First-principles data

Q: What does HISS give for Sr5CaMg2Ag4 in I4/mmm (on the lattice of BaSr5Mg2Ag4)?
A: The computed band gap is 0.00 eV.

Task: estimate the GW (G₀W₀@r2SCAN) result for ScAgO2 in P63/mmc, no. 194 (at 16 GPa).
Answer: computed band gap 3.74 eV
As measured, ScAgO2 (R-3m) at ambient pressure has an optical gap of 3.8 eV (powder, diffuse reflectance).

Q: What does DFT-HSE06 give for B4P3Sb in Amm2, no. 38 (-0.75% uniaxial strain along [001])?
A: The computed band gap is 1.09 eV.

Task: estimate the DD-RSH-CAM result for RbLiGeF6 in P312, no. 149.
Answer: computed band gap 13.97 eV

Task: estimate the DFT-HSE06 result for RbMgInCl6 in P312, no. 149 (on the lattice of RbMgBiCl6).
Answer: computed band gap 5.09 eV

Q: What does DFT-r2SCAN give for RhPt2Sn in P4/mmm, no. 123 (+2.4% uniaxial strain along [110])?
A: The computed band gap is 0.00 eV.

Task: estimate the revM06 result for HgSc2SeTe3 in P1, no. 1.
Answer: computed band gap 3.36 eV

Q: What does DFT-HSE06 give for Pd3Si2 in R-3m, no. 166 (-1.2% biaxial strain in the (0001) plane)?
A: The computed band gap is 0.00 eV.

Task: estimate the HISS result for FrAgF5 in C2/m, no. 12 (+1% biaxial strain in the (010) plane).
Answer: computed band gap 0.00 eV

Task: estimate the TASK result for In2GaAl3Sb6 in P31m.
Answer: computed band gap 1.14 eV

Q: What does BEEF-vdW give for Zn4Se3Te in R3m, no. 160?
A: The computed band gap is 0.38 eV.

Task: estimate the DFT-HSE06 result for Ca6SeS4 in C2/m, no. 12.
Answer: computed band gap 0.92 eV